{"compound": "Sn2Ge2S3Se5", "space_group": "Pm, No. 6", "system": "isolated sheet, 1 ML", "method": "PBEsol+D3(BJ)", "calculated E_g (direct) [eV]": 0.499}
{"compound": "SnGeSeTe", "space_group": "R3m, No. 160", "system": "(010)-oriented surface, 6.3-Å-thick slab", "method": "HISS", "calculated E_g [eV]": 0.67}
{"compound": "Pt2Cu", "space_group": "I4/mmm, No. 139", "system": "(001)-oriented surface, 16.7-Å-thick slab", "method": "HSE12", "calculated E_g [eV]": 0.00}
{"compound": "HgPb2Br4", "space_group": "C2/m", "system": "(110) surface, 8.4 Å film", "method": "PBEsol", "calculated E_g (direct) [eV]": 2.369}
{"compound": "Sr2SiO4", "space_group": "Fddd, No. 70", "method": "rigid-ion Morse (force field)", "bulk modulus [GPa]": 70}
{"compound": "Nb4MoGe3", "space_group": "C2/c", "method": "r²SCAN", "electronic density of states near the Fermi level (within about 0.4 eV) [states/eV per atom]": 0.551}
{"compound": "MgPt5Zn4", "space_group": "P4/mmm, No. 123", "system": "(101)-oriented surface, 8.5-Å-thick slab", "method": "SevenNet-0 (machine-learned potential)", "E_surf [J m-2]": 1.55}
{"compound": "Ta5WMo6", "space_group": "Immm, No. 71", "system": "(001)-oriented surface, 20.3-Å-thick slab", "method": "HSE06", "remark": "doubtful: it includes the strain energy of another functional's geometry", "E_surf [J m-2]": 3.07}
{"compound": "HgZnS2", "space_group": "R3m", "system": "neutral Hg-on-Zn antisite, 28-atom cell", "method": "evGW0@r2SCAN", "calculated maximum gap around the Fermi energy [eV]": 0.907, "calculated electronic gap between occupied and empty levels [eV]": 0.907}
{"compound": "C-type Lu2Si2O7", "system": "Au(Si), site fraction 1/6", "method": "HSE06", "avg. dopant–NN distance (4 neighbors) [Å]": 1.988, "relative variation of the volume per atom [%]": 3.249}
{"compound": "Hg3ZrS2Cl6", "space_group": "P21/c", "system": "Ga substituting for Hg (site 1 of 2), 1 in 6", "method": "HSE06", "remark": "doubtful: a missing or small moment may come from starting with too little spin, or none", "calculated maximum gap around the Fermi energy [eV]": 2.452, "calculated electronic gap between occupied and empty levels [eV]": 0.000}
{"compound": "Au3Cu7Ga4", "space_group": "P-1", "system": "neutral Cu vacancy (next to 1 Au, 6 Cu and 4 Ga), 28-atom cell", "method": "r2SCAN+SOC", "electronic density of states near the Fermi level (within about 0.4 eV) [states/eV per atom]": 0.290}
{"compound": "AgCu2PS4", "space_group": "Pmn21", "system": "Au substituting for Cu, 1 in 8", "method": "r²SCAN", "cell length a [Å]": 7.670, "lattice constant b [Å]": 6.328, "lattice parameter c [Å]": 6.217, "avg. dopant–NN distance (4 neighbors) [Å]": 2.631, "relative variation of the volume per atom [%]": 2.109}
{"compound": "Hf4CoBi2", "space_group": "I4/mcm, No. 140", "system": "(100)-oriented surface, 10.9-Å-thick slab", "method": "PBEsol", "work function [eV]": 4.22}
{"compound": "Ta4Nb3", "space_group": "R-3m", "system": "(0001) surface, 6.6 Å film", "method": "r²SCAN", "E_surf [J m-2]": 2.87}
{"compound": "Hf2Zr2N3", "space_group": "C2/m, No. 12", "system": "(001)-oriented surface, 10.8-Å-thick slab", "method": "PBEsol", "electronic density of states near the Fermi level (within about 0.2 eV) [states/eV per atom]": 0.534}
{"compound": "Hf3NbAl8", "space_group": "Cm", "system": "Ga substituting for Al (site 2 of 4), 1 in 24", "method": "r²SCAN", "cell length a [Å]": 9.038, "lattice constant b [Å]": 5.219, "lattice parameter c [Å]": 9.028, "avg. dopant–NN distance (6 neighbors) [Å]": 2.614, "relative variation of the volume per atom [%]": -0.203}
{"compound": "CaRuO3", "space_group": "P6322, No. 182", "experiment": "CaRuO3 (Pnma): band gap = 0 eV (a metal, no gap)", "method": "LDA+SOC", "calculated E_g [eV]": 0.00}
{"compound": "chalcopyrite MgSnSb2", "system": "Cu(Mg), site fraction 1/10", "method": "r²SCAN", "calculated maximum gap around the Fermi energy [eV]": 0.622, "calculated electronic gap between occupied and empty levels [eV]": 0.000}
{"compound": "alpha-TiCl3", "method": "r2SCAN+D3(BJ)", "magnetization M [μ_B/atom]": 0.25}
{"compound": "L12 Fe3Ga", "system": "Hg(Ga), site fraction 1/8", "method": "PBEsol", "substitutional energy [eV]": 1.90}
{"compound": "Ga2SnBi2", "space_group": "I4/mmm, No. 139", "system": "(101)-oriented surface, 3.7-Å-thick slab", "method": "HISS", "calculated E_g [eV]": 0.00}
{"compound": "Zr2NiP2", "space_group": "P63/mmc, No. 194", "system": "(11-20)-oriented surface, 7.5-Å-thick slab", "method": "N12", "remark": "doubtful: it includes the strain energy of another functional's geometry", "E_surf [J m-2]": 2.17}
{"compound": "In8N7As", "space_group": "Pm, No. 6", "system": "neutral V(N) (site 2 of 7), 32-atom supercell, referenced to the pure elements", "method": "r²SCAN", "defect formation energy [eV]": 1.91}
{"compound": "In5Ga3Se8", "space_group": "P3m1, No. 156", "system": "Zn(In) (site 5 of 5), site fraction 1/15", "method": "SOGGA11", "remark": "doubtful", "net μ_spin per cell [μB]": 0.002, "maximum atom-resolved spin moment [μB]": 0.000}
{"compound": "rock salt InTe", "system": "Ru(In), site fraction 1/16", "method": "PET-MAD-S 1.6 (machine-learned potential)", "substitutional energy [eV]": 1.15}
{"compound": "FePt4Pd4", "space_group": "I4/mmm", "method": "MS1", "magnetization M [μ_B/atom]": 0.65}
{"compound": "In2GaAs2Sb", "space_group": "Pmm2", "system": "neutral As vacancy (site 1 of 4), 24-atom cell, from the pure elements", "method": "HSE06", "remark": "doubtful: it includes the strain energy of another functional's geometry", "defect formation energy [eV]": 2.81}
{"compound": "Y2C3N6", "space_group": "C2/m, No. 12", "method": "PET-OMat-S (machine-learned potential)", "G_H [GPa]": 44.95, "aggregate Young's modulus Y (VRH) [GPa]": 117.0, "Poisson's ratio (Hill)": 0.301}
{"compound": "CdIn2O4", "space_group": "I41/amd, No. 141", "system": "Gd(In), site fraction 1/8", "method": "PBEsol+SOC", "net μ_spin per cell [μB]": 6.954, "maximum atom-resolved spin moment [μB]": 6.719, "highest atom-resolved orbital moment m_L in absolute value [μB]": 0.020}
{"compound": "Ti3Pd2PtIn3", "space_group": "P-62m, No. 189", "method": "PBEsol", "atomic volume [Å3/atom]": 17.2}
{"compound": "CaCu2As2", "space_group": "P-3m1, No. 164", "system": "(11-20)-oriented surface, 6.0-Å-thick slab", "method": "LDA", "work function [eV]": 4.26}